Simulation summary

AuAgF6 (space group P312) / HLE17 / theoretical widest band gap in the vicinity of the Fermi level 1.430 eV / theoretical HOMO-LUMO energy gap ΔEHL 1.430 eV
Ca2Al2O5 (space group Ima2) / ωB97X / theoretical widest band gap in the vicinity of the Fermi level 10.30 eV / theoretical HOMO-LUMO energy gap ΔEHL 10.30 eV
K2Ag2GeSe4 (space group Fddd, No. 70), substitutional Rb on the K site, 1 in 8 / DD-r2SCANH / theoretical widest band gap in the vicinity of the Fermi level 2.412 eV / theoretical HOMO-LUMO energy gap ΔEHL 2.412 eV; vs experiment: undoped K2Ag2GeSe4 (orthorhombic): band gap 2.0 eV
Na₂SrSnI₆ (space group R3) / HSE06 / theoretical widest band gap in the vicinity of the Fermi level 3.731 eV / theoretical HOMO-LUMO energy gap ΔEHL 3.731 eV
Hf2TiGeO8 (space group Pmmm), neutral O vacancy (next to 1 Hf and 2 Ti), 36-atom cell / HSE06 (remark: doubtful: the moment doesn't fit the electron count, so bands are partly filled on this k-mesh) / theoretical widest band gap in the vicinity of the Fermi level 2.585 eV / theoretical HOMO-LUMO energy gap ΔEHL 0.000 eV / total magnetic moment per cell 0.500 μB / highest spin moment of any atom 0.684 μB
Al2BAs3 (space group Imm2) / HSE06 / theoretical widest band gap in the vicinity of the Fermi level 1.630 eV / theoretical HOMO-LUMO energy gap ΔEHL 1.630 eV
macedonite (PbTiO₃), Ti-site Cd (Cd_Ti), site fraction 1/8 / HSE06 / theoretical widest band gap in the vicinity of the Fermi level 3.050 eV / theoretical HOMO-LUMO energy gap ΔEHL 0.000 eV
GaAl2N2P (space group P1), neutral Al vacancy (site 2 of 4), 24-atom cell / HISS / theoretical widest band gap in the vicinity of the Fermi level 0.218 eV / theoretical HOMO-LUMO energy gap ΔEHL 0.000 eV
Mg₂SnSiP₄ (space group I4̄), Sn-site Bi (Bi_Sn), site fraction 1/8 / LC-ωPBE (remark: doubtful) / theoretical widest band gap in the vicinity of the Fermi level 4.513 eV
wurtz-stannite Cu₂ZnSiS₄, Zn-site Pb (Pb_Zn), site fraction 1/4 / PBEsol / theoretical widest band gap in the vicinity of the Fermi level 1.372 eV / theoretical HOMO-LUMO energy gap ΔEHL 1.372 eV; vs experiment: undoped Cu2ZnSiS4 (orthorhombic, wurtzite-derived, Pmn21): band gap 3.25 eV
Sc₃AuO₆ (space group P1̄), neutral vacancy on the O sublattice (V_O) (next to 4 Sc), simulation box of 30 atoms / optB86b-vdW / theoretical widest band gap in the vicinity of the Fermi level 1.352 eV / theoretical HOMO-LUMO energy gap ΔEHL 1.352 eV
Al₂SnTe (space group I4̄2d) / HSE06 / theoretical widest band gap in the vicinity of the Fermi level 1.654 eV / theoretical HOMO-LUMO energy gap ΔEHL 1.654 eV
RhF₃ (space group Fd3̄m), F-site O (O_F), 4.17% O doping / HSE06 / theoretical widest band gap in the vicinity of the Fermi level 2.467 eV / theoretical HOMO-LUMO energy gap ΔEHL 2.467 eV / total magnetic moment per cell 1 μB / highest spin moment of any atom 0.560 μB
ordered In₀.₇₅Ga₀.₂₅As (space group Amm2), Ga-site B (B_Ga), site fraction 1/4 / HSE06 / theoretical widest band gap in the vicinity of the Fermi level 0.451 eV / theoretical HOMO-LUMO energy gap ΔEHL 0.451 eV; vs experiment: undoped In0.75Ga0.25As (alloy, F-43m): band gap 0.57 eV (13 K, photoluminescence)
Sr2NiPoO6 (space group C2/m), Se substituting for O (5-fold site), 1 in 18 / HSE06 / theoretical widest band gap in the vicinity of the Fermi level 1.003 eV / theoretical HOMO-LUMO energy gap ΔEHL 1.003 eV
Bi₃PS₃ (space group P2₁/m), S-site Sb (Sb_S) (site 2 of 3), site fraction 1/12 / PBEsol (remark: doubtful: the cells may differ in a second way, such as a distortion that only some of them made, so their differences needn't come from the stated change) / theoretical widest band gap in the vicinity of the Fermi level 0.290 eV
Ba₆ZrO₈ (space group I4/mmm), Ba-site K (K_Ba), site fraction 1/12 / HSE12 / theoretical widest band gap in the vicinity of the Fermi level 3.688 eV / theoretical HOMO-LUMO energy gap ΔEHL 0.000 eV / total magnetic moment per cell 1 μB / highest spin moment of any atom 0.354 μB
ordered In₀.₈₇₅Ga₀.₁₂₅P (space group Fmm2), In-site Pb (Pb_In) (site 1 of 3), site fraction 1/14 / HSE06 / theoretical widest band gap in the vicinity of the Fermi level 0.751 eV / theoretical HOMO-LUMO energy gap ΔEHL 0.000 eV
Sn₃Br₂I₄ (space group P3̄m1) / revPBE0 / theoretical widest band gap in the vicinity of the Fermi level 2.984 eV / theoretical HOMO-LUMO energy gap ΔEHL 2.984 eV
Mg₂CdSn₃O₆ (space group P1) / PBE0 / theoretical widest band gap in the vicinity of the Fermi level 3.208 eV / theoretical HOMO-LUMO energy gap ΔEHL 3.208 eV
β-K2SO4-type Ba₂SiO₄, Ba-site Rb (Rb_Ba) (7-fold site), site fraction 1/8 / HSE06 / theoretical widest band gap in the vicinity of the Fermi level 5.718 eV / theoretical HOMO-LUMO energy gap ΔEHL 0.224 eV / total magnetic moment per cell 1 μB / highest spin moment of any atom 0.348 μB
AlBrI₂ (space group Cm), neutral vacancy on the I sublattice (V_I) (2-fold site), simulation box of 36 atoms / r2SCAN+D4 / theoretical widest band gap in the vicinity of the Fermi level 1.461 eV / theoretical HOMO-LUMO energy gap ΔEHL 0.105 eV
MgCd₃SeTe₃ (space group Amm2), Se-site Br (Br_Se), site fraction 1/4 / PBEsol / theoretical widest band gap in the vicinity of the Fermi level 0.650 eV / theoretical HOMO-LUMO energy gap ΔEHL 0.000 eV
Ba2SrCaS4 (space group P2/m) / mBJ / theoretical widest band gap in the vicinity of the Fermi level 3.298 eV / theoretical HOMO-LUMO energy gap ΔEHL 3.298 eV